Computed values

Q: What does DFT-LDA give for SrMn2Sn2 in I4/mmm, No. 139?
A: The D(E) averaged from about 0.2 eV below to about 0.2 eV above EF is 0.547 states/eV per atom and the max. atomic spin moment ms is 3.141 μ_B.

Task: estimate the EV93 result for Ca2Zr2PbGeO10 in P1.
Answer: calculated band gap 2.7 eV

Q: What does OFR2 give for Mg3YPd4 in P4/mmm, No. 123?
A: The D(E) averaged from about 0.2 eV below to about 0.2 eV above EF is 0.354 states/eV per atom.

Q: What does r2SCAN-L give for AlGa3N2Sb2 in P3m1?
A: The D(E) averaged from about 0.2 eV below to about 0.2 eV above EF is 0.207 states/eV per atom.

Task: estimate the HSE06 hybrid DFT result for K2InH5 in P4/mmm.
Answer: conduction-band effective mass 0.41 m₀

Q: What does GGA-PBEsol give for Mg4As2O in I4/mmm, No. 139?
A: The static relative permittivity is 30.

Task: estimate the mBEEF result for ScHfIrPd in F-43m, No. 216.
Answer: D(E) averaged from about 0.2 eV below to about 0.2 eV above EF 0.605 states/eV per atom and average Fermi velocity 4.897 10⁵ m/s

Task: estimate the r2SCAN meta-GGA result for ordered Hf0.5Zr0.5Cu in P4mm, No. 99 (remark: without LO-TO splitting).
Answer: highest-frequency Γ mode without LO–TO splitting 205 cm^-1

Q: What does HSE06 hybrid DFT give for K2ThCu2S4 in C2/m, No. 12 (under 3 GPa pressure)?
A: The a-axis lattice constant is 14.32 angstrom, the lattice parameter b is 3.967 angstrom, the c-axis lattice parameter is 7.402 angstrom, the volumetric mass density is 4.752 g/cm3, the mean NN distance is 2.579 angstrom and the distance from sulfur to the closest atom in its first coordination shell is 2.353 angstrom.
In the lab, K2ThCu2S4 (C2/m) shows a = 14.522, b = 4.026, c = 7.566 Å (on the paper's own axes).

Task: estimate the PET-OMat-S (machine-learned potential) result for manganese(II) oxide in R3m, No. 160 (lattice parameters set to CoO values).
Answer: maximum zone-centre phonon frequency ω_max of the modelled cell 541.5 cm^-1

Task: estimate the r2SCAN+D3(BJ) result for HfSnS4 in P3m1, No. 156 (uniaxially strained by +4.5% along [1-100]).
Answer: V/N 23 Å³/atom

Q: What does r2SCAN+rVV10 give for Cr2InB2 in Cmmm, No. 65 (under uniaxial strain of +4.5% in the [010] direction, other dimensions fixed)?
A: The D(E) averaged from about 0.2 eV below to about 0.2 eV above EF is 0.727 states/eV per atom.